Calculated properties

formula; space group; case; experiment; method; remark; result
Ge6 Mo1 Ti2; C222, orthorhombic; lattice fixed to that of V2MoGe6; -; DFT-PBEsol; -; Debye temperature from elastic constants 543.5 K
Co1 Mo5 Ta2; Pmmm, orthorhombic; -; -; DFT-PBEsol; -; volume 15.3 Å³/atom
P4 V3 W1; Pm, monoclinic; -; -; hybrid DFT (HSE06); -; ΔHf -0.83 eV per atom
Al4 Cd1 P4 Se1; R3m, rhombohedral; -; -; DFT-PBEsol; -; effective mass of electrons 0.35 mₑ
Ba5SnS6; C2/m; +1.5% biaxial strain in the (100) plane; -; hybrid DFT (HSE06); -; "unit-cell edge length a 7.651 Å; lattice parameter b 13.61 Å; length of lattice vector c 7.849 Å; ρ 4.315 g/cm³; mean nearest-neighbour (NN) spacing 3.120 Å; shortest Ba nearest-neighbour distance 3.157 Å"
Au1 Co1 O2; P6_3/mmc, hexagonal; -2.25% axial strain in the [0001] direction; -; DFT (r2SCAN); -; calculated E_gap 0.54 eV
Po3 Te1 Y4; Pm-3m, cubic; -; -; DFT (r2SCAN); -; volume 31.2 Å³/atom
stannite Cu2ZnGeS4; I-42m, tetragonal; sheared by +4.5% between the [001] and [100] axes; -; DFT (r2SCAN); -; "median optical transition energy 5.086 eV; strain energy per atom 5.988 meV atom⁻¹; τ 2.318 GPa"
Fe1 Ni1 Pt2; Imm2, orthorhombic; -; -; RPA@PBEsol; doubtful: it includes the strain energy of another functional's geometry; ΔHf -0.15 eV per atom
antiperovskite Lu3AlC; Pm-3m; -; -; DFT-PBEsol; -; volume 20.6 Å³/atom
Mg2SnSiN4; I-4; -1.5% biaxial strain in the (001) plane; -; DFT-PBEsol; without LO-TO splitting; maximum zone-center phonon frequency (no LO-TO splitting) 776 1/cm
Cu3 In2 Sn3; R-3m, rhombohedral; lattice fixed to that of Ag3In2Sn3; -; DFT (r2SCAN); doubtful: the k-mesh, or the interpolation on it, may be too coarse; mean nearest-neighbour (NN) spacing 2.987 Å
Cu2ZnSnS2Se2; Fmm2; -; -; DFT (r2SCAN); -; "unit-cell edge length a 7.794 Å; lattice parameter b 7.878 Å; length of lattice vector c 11.15 Å; ρ 5.173 g/cm³; mean nearest-neighbour (NN) spacing 2.352 Å"
Li10 O9 Zn4; P4_2/nmc, tetragonal; -; -; DFT-PBEsol; -; calculated direct gap Eg,dir 2.397 eV
K1 O3 Ru1; P2_1/c, monoclinic; -; -; OFR2; doubtful; highest spin moment of any atom 0.607 Bohr magnetons
Ge4 W3; I4/mmm, tetragonal; -; -; r2SCAN+SOC; -; volume 15.1 Å³/atom
F6 In1 Mo1 Na1; P312, trigonal; lattice fixed to that of NaInTiF6; -; DFT-PBEsol; -; net magnetization 0.22 μ_B/atom
Li2 Pd1 Y3; P4/mmm, tetragonal; -; -; DFT (r2SCAN); -; ΔHf -0.23 eV per atom
Cu2 La3 Zn4; C2/m, monoclinic; sheared by +2.4% between the [100] and [010] axes; -; HISS; -; calculated E_gap 0.00 eV
Li1 Mo1 O1 P1; Pmma, orthorhombic; ε_biax = +1.2% in the (100) plane; -; PET-MAD-S 1.6 (machine-learned potential); -; volume 14.5 Å³/atom
Ir1 Re3; Pm-3m, cubic; -; -; SCAN; -; "electronic density of states near the Fermi level (within about 0.2 eV) 0.661 states/eV per atom; ⟨vF⟩ 6.145 10⁵ m/s"
Co5 Ga6; Immm, orthorhombic; -1% axial strain in the [100] direction; -; DFT (r2SCAN); doubtful: the average over energy may be far from the value at the Fermi level itself, and can even change the other way; electronic density of states near the Fermi level (within about 0.4 eV) 0.474 states/eV per atom
Pd2 Ti1; I4/mmm, tetragonal; +1.5% axial strain in the [100] direction; -; MS2; -; "electronic density of states near the Fermi level (within about 0.2 eV) 0.622 states/eV per atom; ⟨vF⟩ 3.582 10⁵ m/s"
Ru1 Ta3; P4/mmm, tetragonal; -; -; DFT (LDA); -; "electronic density of states near the Fermi level (within about 0.2 eV) 0.470 states/eV per atom; ⟨vF⟩ 5.305 10⁵ m/s"
Cu1 Hf5 Mn4; P4/mmm, tetragonal; -; -; DFT (LDA); -; ΔHf -0.15 eV per atom
Pt2 S1 Se5 Sn1; P3m1, trigonal; -; -; rev-vdW-DF2; -; volume 22.0 Å³/atom
Hf2ZrMoO8; P-42m; -; -; DFT-PBEsol; -; net magnetization 0.17 μ_B/atom
B2 Ce1 Co3; P6/mmm, hexagonal; -; -; DFT-PBEsol; -; electronic density of states near the Fermi level (within about 0.2 eV) 0.548 states/eV per atom
Ta8Cr; I4/mmm; -; -; rVV10; -; electronic density of states near the Fermi level (within about 0.2 eV) 1.281 states/eV per atom
Au3 Ga1 Te4; I-42m, tetragonal; -; -; DFT-PBEsol; -; softest optical mode frequency at q = 0 (negative if unstable) 32.05 1/cm
Au1 Cu1 Sn1; I4/mmm, tetragonal; -; -; DFT (r2SCAN); -; "unit-cell edge length a 4.119 Å; length of lattice vector c 12.81 Å; ρ 11.59 g/cm³; mean nearest-neighbour (NN) spacing 2.687 Å"
β-cristobalite SiO2; I-42d, tetragonal; ε_biax = -1.2% in the (100) plane; unstrained SiO2 (P3221): volume 12.56 Å³/atom (298 K, diffraction); SCAN+rVV10; -; volume 14.2 Å³/atom